Calculated properties

Q: What does rev-vdW-DF2 give for ordered GaTe0.375Se0.625 (Pm)?
A: The calculated maximum bandgap in the neighbourhood of the Fermi energy is 0.471 eV and the calculated energy of the lowest unoccupied state relative to the highest occupied state is 0.471 eV.

Q: What does HSE06 give for Cd4ZnS5 (I-4)?
A: The calculated maximum bandgap in the neighbourhood of the Fermi energy is 2.296 eV and the calculated energy of the lowest unoccupied state relative to the highest occupied state is 2.296 eV.

Task: estimate the r2SCAN result for a neutral missing O atom (VO) (site 6 of 8) in ordered Mg0.375Cd0.125Zn0.5O (P3m1) (48-atom simulation cell).
Answer: calculated maximum bandgap in the neighbourhood of the Fermi energy 1.465 eV and calculated energy of the lowest unoccupied state relative to the highest occupied state 1.465 eV

Q: What does DD-r²SCANH give for Cr incorporated on the vanadium sublattice (Cr_V) in V2CdCl6 (C2/m) (1-in-6 replacement) (remark: not the ground state; doubtful)?
A: The calculated maximum bandgap in the neighbourhood of the Fermi energy is 3.821 eV.

As measured, MnTe (P63/mmc) has a band gap of 1.3 eV (roughly, an indirect gap, at liquid-helium temperature, on a bulk sample).
Q: What does HSE06 give for Bi incorporated on the Te sublattice (BiTe) in MnTe (I-4m2) (1-in-16 replacement)?
A: The calculated maximum bandgap in the neighbourhood of the Fermi energy is 1.424 eV, the calculated energy of the lowest unoccupied state relative to the highest occupied state is 0.517 eV and the maximum local spin moment is 4.406 μB.

Q: What does HISS give for RuCuAl (F-43m)?
A: The calculated maximum bandgap in the neighbourhood of the Fermi energy is 0.243 eV and the calculated energy of the lowest unoccupied state relative to the highest occupied state is 0.243 eV.

When undoped SrO (Fm-3m) is measured, the band gap is 5.8 eV.
Q: What does DSH give for Br incorporated on the O sublattice (BrO) in B1 SrO (1-in-16 replacement)?
A: The calculated maximum bandgap in the neighbourhood of the Fermi energy is 5.372 eV and the calculated energy of the lowest unoccupied state relative to the highest occupied state is 0.000 eV.

Q: What does r²SCAN+D3(BJ) give for F incorporated on the O sublattice (FO) in PNO (Cc) (1-in-12 replacement)?
A: The calculated maximum bandgap in the neighbourhood of the Fermi energy is 2.437 eV and the calculated energy of the lowest unoccupied state relative to the highest occupied state is 2.074 eV.

Q: What does HSE06 give for Cl incorporated on the Se sublattice (ClSe) in BeZn3Se4 (P-43m) (1-in-16 replacement) (remark: doubtful: the moment doesn't fit the electron count, so bands are partly filled on this k-mesh)?
A: The calculated maximum bandgap in the neighbourhood of the Fermi energy is 2.126 eV, the calculated energy of the lowest unoccupied state relative to the highest occupied state is 0.000 eV, the total spin moment m_s of the cell is 0.750 μB and the maximum local spin moment is 0.049 μB.

Task: estimate the PBEsol0 result for a neutral Hg-on-Cd antisite (site 3 of 3) in Cd3HgSe2Te2 (Pm) (32-atom cell).
Answer: calculated maximum bandgap in the neighbourhood of the Fermi energy 0.972 eV and calculated energy of the lowest unoccupied state relative to the highest occupied state 0.972 eV

Task: estimate the HSEsol result for InSc3O6 (Cm).
Answer: calculated maximum bandgap in the neighbourhood of the Fermi energy 5.103 eV and calculated energy of the lowest unoccupied state relative to the highest occupied state 5.103 eV

Q: What does AK13 give for a neutral O vacancy (site 2 of 5) in Lu2GeSiO7 (Cm) (33-atom cell)?
A: The calculated maximum bandgap in the neighbourhood of the Fermi energy is 4.345 eV and the calculated energy of the lowest unoccupied state relative to the highest occupied state is 4.345 eV.

Q: What does PBEsol give for K2ZnSi2O6 (C2221)?
A: The calculated maximum bandgap in the neighbourhood of the Fermi energy is 4.002 eV and the calculated energy of the lowest unoccupied state relative to the highest occupied state is 4.002 eV.

Task: estimate the PBEsol result for a neutral missing Cs atom (VCs) in Cs2Pt3Te4 (Fmmm) (36-atom simulation cell).
Answer: calculated maximum bandgap in the neighbourhood of the Fermi energy 0.888 eV and calculated energy of the lowest unoccupied state relative to the highest occupied state 0.000 eV

Q: What does HSE06 give for InAl3N3P (Pm)?
A: The calculated maximum bandgap in the neighbourhood of the Fermi energy is 0.718 eV and the calculated energy of the lowest unoccupied state relative to the highest occupied state is 0.718 eV.

Q: What does PBEsol give for MnHgC4N4Se4 (P1) (remark: doubtful: it relaxed to a cell whose proportions differ from the given one's by over 8%)?
A: The calculated maximum bandgap in the neighbourhood of the Fermi energy is 1.641 eV and the calculated energy of the lowest unoccupied state relative to the highest occupied state is 1.641 eV.